Crystal & Symmetry & Case & measured & Functional & Result \\
\hline
D022 TaAl3 & I4/mmm & at 8 GPa & - & SCAN & mean density of states in a window of roughly ±0.2 eV centred on E$_{F}$ 0.114 states/eV per atom \\
face-centered cubic Ti & - & - & - & DFT-r2SCAN & mean density of states in a window of roughly ±0.2 eV centred on E$_{F}$ 1.552 states/eV per atom; mean carrier speed at the Fermi energy 3.513 10⁵ m/s \\
InSc2N3 & P3m1 & - & - & DFT-PBEsol & calculated minimum direct band gap 1.683 eV \\
ZnMgGa2Ge2 & P3m1 & - & - & PET-OMat-S (machine-learned potential) & C11 65.48 GPa; C12 75.32 GPa; C13 38.49 GPa; C33 48.72 GPa; C44 16.26 GPa \\
tetragonal C2 Co1 Ni1 & P4/mmm & - & - & MACE-MPA-0 (machine-learned potential) & frequency of the lowest Γ-point optical mode (negative values denote imaginary frequencies) -248.6 1/cm \\
monoclinic HfTaO$_{4}$ & P2$_{1}$/c & - & - & DFT (LDA) & average volume per atom 11.7 Å³/atom \\
LuCoSi2O7 & Cmme & - & - & PBE+U & magnetization M 0.00 μ_B/atom \\
Cs2FBr & P4/mmm & - & - & SCAN & calculated band-gap energy 4.93 eV \\
monoclinic VSnAs$_{2}$Cl$_{2}$ & P2/m & pressure: 2 GPa & - & DFT-r2SCAN & magnetization M 0.24 μ_B/atom \\
rhombohedral Sc$_{2}$InGaO$_{6}$ & R3 & ordered R3 structure with 100% unlike-atom pairs & - & DFT-PBE & relative energy vs. the R3 ordering with 54% heteroatomic pairs 5.434 meV atom⁻¹ \\
tetragonal Pb$_{2}$SnNb$_{3}$O$_{9}$ & P4/mmm & strained +3% in shear between [001] and [100] & - & PET-MAD-S 1.6 (machine-learned potential) & E$_{strained}$ − E$_{unstrained}$ 1.794 meV atom⁻¹; τ 1.384 GPa \\
corundum-type In$_{2}$O$_{3}$ & - & (0001) in-plane biaxial strain of +3% & unstrained In2O3 (R-3c): volume 12.61 Å³/atom (diffraction) & DFT-PBEsol & average volume per atom 13.2 Å³/atom \\